Simulation summary

We ran optB86b-vdW on Y3C2 (C2/m) and found that its D_calc is 4.81 g cm⁻³.
When Na3Cu4S4 (Pbam) is calculated with r2SCAN, the D_calc is 3.88 g cm⁻³, the energy relative to competing phases is -25 meV/atom, the cohesive energy is 3.54 eV atom⁻¹ and the total DOS at the Fermi energy is 0.29 per eV per atom.
When Cs2Na4Zn2O5 (P42/mnm) is calculated with r2SCAN+rVV10, the atomic volume is 16.8 Å^3/atom.
When the (001) face of ZrS (P4/nmm) is calculated with r2SCAN, the surface energy γ is 0.35 J/m2.
When InAsO4·H2O (P-1) is calculated with r2SCAN, the formation enthalpy is -1.42 eV atom⁻¹.
When MgPdTe (F-43m) is calculated with r2SCAN, the calculated band gap Eg is 0.00 eV.
We ran r2SCAN+D4 on IrVI6 (P-31m) and found that its shear modulus is 7 GPa and its elastic modulus is 18 GPa.
We ran r2SCAN+rVV10 on CrSCl (Pmmn) and found that its formation enthalpy is -1.30 eV atom⁻¹.
We ran r2SCAN on CaP2 (Pna21) and found that its net magnetic moment μ is 0.00 μ_B/atom.
When NaLiV2O6 (C2/c) is calculated with r2SCAN, the atomic volume is 13.3 Å^3/atom. When NaLiV2O6 (C2/c) is measured, the volume is 13.27 Å³/atom (diffraction).
When CdZnSi2As4 (I-4) is calculated with HSE06, the calculated band gap Eg is 1.70 eV.
We ran r2SCAN on HfTaRe (P4/nmm) and found that its formation enthalpy is -0.32 eV atom⁻¹.
When MnGa2 (P4/mmm) is calculated with r2SCAN, the atomic volume is 16.0 Å^3/atom.
When EuIrIn2 (Cmcm) is calculated with r2SCAN, the maximum magnetic moment on an individual atom is 6.72 Bohr magnetons, the μ_0M_s is 0.88 T, the unsigned degree of spin polarisation at EF is 45 % and the E(lowest non-FM order) − E(FM) is 8 meV per magnetic atom.
We ran r2SCAN on MgAu3Ga2 (P-3m1) and found that its net magnetic moment μ is 0.00 μ_B/atom.
We ran r2SCAN on SmAu3Al7 (R-3c) (remark: 4f moments left out) and found that its net magnetic moment μ is 0.00 μ_B/atom.